PET-MAD-S 1.6 (machine-learned potential) gives InGaZnO4 in R3m (+2.4% biaxial strain in the (0001) plane) a total energy per atom referenced to zero strain of 10.60 meV atom⁻¹ and an average in-plane stress (tensile positive) of 5.878 GPa.
r²SCAN gives TaReS₂Se₂ in P6̄m2 a mean density of states in a window of roughly ±0.2 eV centred on E_F of 0.556 states/eV per atom, a DOS spin polarization near E_F of 39.46 % and a maximum local spin moment of 0.572 μ_B.
revPBE gives RhCu₂ in I4/mmm (on the lattice of CoCu2) a mean density of states in a window of roughly ±0.2 eV centred on E_F of 0.873 states/eV per atom and a mean Fermi speed of 3.677 10⁵ m/s.
PW91 predicts that Pt2Pd in P-3m1 has a calculated bandgap energy of 0.0 eV.
LDA gives Ta2VN3 in P-6 an a of 5.057 angstrom, a unit-cell parameter c of 2.801 angstrom, a density of 12.17 g cm⁻³, a ⟨d_NN⟩ of 2.037 angstrom, a minimum distance from V to its nearest neighbors of 2.060 angstrom and a maximum first-shell bond length around vanadium of 2.060 angstrom.
As measured, CuAlCl4 (P-42c) has an optical gap of 4.3 eV (powder, diffuse reflectance edge). HSE gives alpha-cuprous aluminum chloride a calculated bandgap energy of 4.5 eV.
As measured, PdSe2 (Pbca) has a volume of 21.20 Å³/atom (diffraction). LDA predicts that 1T-palladium diselenide in P3̄m1 has a volume of 19 Å³/atom.
r²SCAN gives indium digermanate in Fd3̄m (+1.2% biaxial strain in the (001) plane) a density of 6.856 g cm⁻³, a ⟨d_NN⟩ of 1.958 angstrom, a minimum distance from In to its nearest neighbors of 2.124 angstrom, a maximum first-shell bond length around indium of 2.124 angstrom and a strain along the (001) plane normal of -0.748 %.
GGA-PBEsol gives ordered In₀.₄Ga₀.₆P₀.₄As₀.₆ in Cm (+1.5% biaxial strain in the (010) plane, other dimensions held) (remark: doubtful: the gap is so narrow that the bands may be crossed or inverted) a calculated bandgap energy of 0.1 eV.
LAK gives Li₄Tl₂CSe in R3̄m (remark: doubtful: it includes the strain energy of another functional's geometry) a ΔH_f of 0.1 eV atom⁻¹.
SCAN predicts that Mg₁₄AlBi in P6̄m2 (remark: doubtful: it includes the strain energy of another functional's geometry) has a ΔH_f of 0.0 eV atom⁻¹.
As measured, BaPd2 (Fd-3m) has a = 7.953 Å (C15 Cu2Mg type). GGA-PBEsol gives MgCu2-type BaPd₂ a density of 9.437 g cm⁻³, a ⟨d_NN⟩ of 2.954 angstrom, an a of 7.899 angstrom and an average distance from the Pd site to its 6 nearest neighbors of 2.793 angstrom.
As measured, NbAs (I41md) has a Debye temperature of 450 K (Weyl semimetal phase, single crystal, calorimetric, thermal relaxation calorimetry). GGA-PBEsol predicts that niobium monoarsenide in I4₁md has an elastic constant C44 of 92.56 GPa, a Poisson's ratio (Voigt–Reuss–Hill average) of 0.272, a polycrystalline longitudinal elastic wave velocity v_l of 6.125 km s⁻¹, a transverse sound velocity v_t of the polycrystalline aggregate of 3.427 km s⁻¹ and a Debye temperature from elastic constants of 440.3 K.
PET-MAD-S 1.6 (machine-learned potential) gives GeSiAs₂O in Cc (-3.6% biaxial strain in the (100) plane) a volume of 19 Å³/atom.
r2SCAN+D3(BJ) predicts that Ga₂SbBr in Cm has a volume of 29 Å³/atom.
GGA-PBE gives Ag₂CdSn in P3m1 (+3% biaxial strain in the (10-10) plane, other dimensions held) a mean density of states in a window of roughly ±0.2 eV centred on E_F of 0.362 states/eV per atom, a mean Fermi speed of 8.937 10⁵ m/s and an average in-plane stress (tensile positive) of 2.854 GPa.
GGA-PBE predicts that ordered InGa₀.₅Al₀.₅O₃ in Cm (remark: doubtful) has a reciprocal of the direction-averaged inverse hole effective mass of 0.799 m₀.
GGA-PBEsol predicts that sodium tetrathioantimonate in I4̄3m (+2% uniaxial strain along [111], other dimensions held) has a ⟨d_NN⟩ of 2.565 angstrom, a minimum distance from Na to its nearest neighbors of 2.910 angstrom and a maximum first-shell bond length around sodium of 2.971 angstrom.
SevenNet-0 (machine-learned potential) predicts that Sr₂SnPbO₆ in Pmm2 (remark: without LO-TO splitting) has a top zone-centre optical mode of 662 1/cm.
MACE-MPA-0 (machine-learned potential) predicts that LiPO2 in R-3m has a lowest ω_opt(Γ) (< 0 if imaginary) of -388.5 1/cm.
MACE-MPA-0 (machine-learned potential) gives WCo2Cu in P3m1 (remark: without LO-TO splitting) a top zone-centre optical mode of 234 1/cm.
In the lab, AuCd (Pm-3m) shows a C11 of 90.3 GPa (bcc, single crystal, ordered), a C12 of 82.9 GPa (bcc, single crystal, ordered) and a C44 of 43.9 GPa (bcc, single crystal, ordered). PBE+D3(BJ) gives B2 AuCd a mean density of states in a window of roughly ±0.2 eV centred on E_F of 0.246 states/eV per atom, a mean Fermi speed of 14.96 10⁵ m/s, an elastic constant C11 of 109.1 GPa, an elastic constant C12 of 112.3 GPa and an elastic constant C44 of 53.48 GPa.
PET-OMat-S (machine-learned potential) gives TaWN2 in Pmm2 a volume of 11 Å³/atom.
Experiment gives CaTiO3 (perovskite, Pnma) a density of 4020 kg/m³. GGA-PBE predicts that calcium titanium oxide in P4mm has a density of 3.529 g cm⁻³, a ⟨d_NN⟩ of 1.959 angstrom, an a of 3.762 angstrom and an average distance from the Ca site to its 12 nearest neighbors of 2.808 angstrom.
GGA-PBE gives Mo2CoS4 in C2/m (-2.25% biaxial strain in the (010) plane) a maximum first-shell bond length around molybdenum of 2.923 angstrom and a strain along the (010) plane normal of 1.565 %.
r²SCAN gives YPd₃N₂I₂ in Cc a ΔH_f of -0.3 eV atom⁻¹.
Experiment gives unstrained Fe3O4 (Fd-3m) a volume of 10.56 Å³/atom (diffraction). SevenNet-0 (machine-learned potential) gives magnetite (ferrosoferric oxide) (-2.4% biaxial strain in the (001) plane) (remark: not the ground state) a volume of 11 Å³/atom.
SCAN gives indium(III) arsenide in P4/mmm a mean density of states in a window of roughly ±0.2 eV centred on E_F of 0.476 states/eV per atom and a mean Fermi speed of 11.33 10⁵ m/s.
PET-OMAD-S (machine-learned potential) predicts that Mg2CuZnS4 in P4mm has a G_H of 47.50 GPa, an isotropic Young's modulus in the Voigt–Reuss–Hill (VRH) scheme of 120.9 GPa, an elastic constant C11 of 151.3 GPa, an elastic constant C12 of 56.39 GPa, an elastic constant C13 of 57.43 GPa and an elastic constant C33 of 153.6 GPa.
PBE+U gives NaBaV₂O₆ in P4/mmm an a of 5.484 angstrom and a unit-cell parameter c of 3.902 angstrom.
r2SCAN+D3(BJ) gives Mo3ReS8 in Pmm2 a volume of 18 Å³/atom.
GGA-PBEsol predicts that Zr₂NbN₃ in P6̄m2 (remark: doubtful: it includes the strain energy of another functional's geometry) has a ΔH_f of -1.7 eV atom⁻¹.